orthorhombic PtNi2 (space group #71)
functional: DFT-PBEsol
V/N: 12 Å³ per atom

zinc-blende CdSe, ε_[110] = +1%, uniaxial
functional: bond-order (force field)
V/N: 28 Å³ per atom
measured: unstrained CdSe (P63mc): volume 28.05 Å³/atom (diffraction)

Ta3NbN4O4 (space group Cm)
functional: PET-OMat-S (machine-learned potential)
V/N: 14 Å³ per atom

orthorhombic Ge2GaSb3Se8 (space group #21)
functional: DFT-PBEsol
V/N: 24 Å³ per atom

ZrSi3O8 (space group C2), at 9 GPa
functional: DFT-PBEsol
V/N: 10 Å³ per atom

tetragonal Hf3ZrC2N2 (space group #139), biaxially strained by -2.25% in the (001) plane
functional: DFT-PBEsol
V/N: 11 Å³ per atom

NiAgCu2 (space group P4mm)
functional: DFT-PBEsol
V/N: 12 Å³ per atom

monoclinic ScTaO4 (space group #4)
functional: DFT-PBEsol
V/N: 11 Å³ per atom

monoclinic Ge2Sb2Te5 (space group #8)
functional: DFT-PBE
V/N: 32 Å³ per atom

monoclinic GeSi2O6 (space group #5)
functional: DFT-PBE
V/N: 14 Å³ per atom

orthorhombic TaWO5 (space group #38)
functional: PET-OMat-S (machine-learned potential)
V/N: 14 Å³ per atom

orthorhombic Al3B5N8 (space group #44), at a pressure of 1.5 GPa
functional: PBE+D3(BJ)
V/N: 9 Å³ per atom

cubic Sr2MgReSe6 (space group #225)
functional: DFT-PBE
V/N: 26 Å³ per atom

TiTaCo8Cu2 (space group R3m), -3% uniaxial strain along [0001]
functional: DFT-PBEsol
V/N: 11 Å³ per atom

monoclinic CoGe, biaxially strained by +1.6% in the (001) plane
functional: DFT (LDA)
V/N: 13 Å³ per atom

B2 AuZn (space group Pm-3m)
functional: DFT-PBE
V/N: 16 Å³ per atom
measured: volume 15.58 Å³/atom (diffraction)

wurtzite GaP (space group P63mc)
functional: DFT-PBEsol
V/N: 21 Å³ per atom
measured: GaP (F-43m): volume 20.24 Å³/atom (diffraction)

W2FeB2 (space group P4/mbm)
functional: DFT-PBE
V/N: 11 Å³ per atom

SiSSe (space group P3m1)
functional: DFT (LDA)
V/N: 19 Å³ per atom

Al6AsSb5 (space group Cm)
functional: DFT-PBEsol
V/N: 28 Å³ per atom

gray antimony (Sb)
functional: DFT-PBE
V/N: 32 Å³ per atom
measured: volume 29.99 Å³/atom (78 K, diffraction)

tetragonal TiNiSi2 (space group #123), biaxially strained by -1.5% in the (001) plane
functional: DFT-PBEsol
V/N: 12 Å³ per atom

B1 YN, ε_[110] = +0.8%, uniaxial
functional: DFT-PBEsol
V/N: 14 Å³ per atom
measured: unstrained YN (Fm-3m): volume 14.65 Å³/atom (diffraction)

C14 ScFe2, non-spin-polarized
functional: DFT-PBEsol
V/N: 13 Å³ per atom
measured: ScFe2 (Fd-3m): volume 14.53 Å³/atom (diffraction)

rhombohedral CoNiSi4 (space group #166)
functional: GFN1-xTB (tight binding)
V/N: 14 Å³ per atom

orthorhombic FeTeSe (space group #31)
functional: DFT-PBEsol
V/N: 18 Å³ per atom

monoclinic BaSb2 (space group #11), ε_[001] = +2.4%, uniaxial
functional: PET-MAD-S 1.6 (machine-learned potential)
remark: doubtful: it relaxed to a cell whose proportions differ from the given one's by over 8%
V/N: 37 Å³ per atom

tetragonal AsGa2AlN4 (space group #115)
functional: DFT-PBE
V/N: 13 Å³ per atom

wurtzite CuCl, biaxially strained by +2% in the (0001) plane
functional: DFT-PBE
V/N: 21 Å³ per atom
measured: unstrained CuCl (P63mc): volume 21.25 Å³/atom (diffraction)

fluorite-type SnO2
functional: AM05
V/N: 11 Å³ per atom
measured: SnO2 (P42/mnm): volume 11.91 Å³/atom (diffraction)

orthorhombic AgRu (space group #59)
functional: r2SCAN+rVV10
V/N: 15 Å³ per atom

rhombohedral Cd2Hg2ZnTe5 (space group #160), biaxially strained by +1.5% in the (0001) plane
functional: Stillinger-Weber (force field)
V/N: 33 Å³ per atom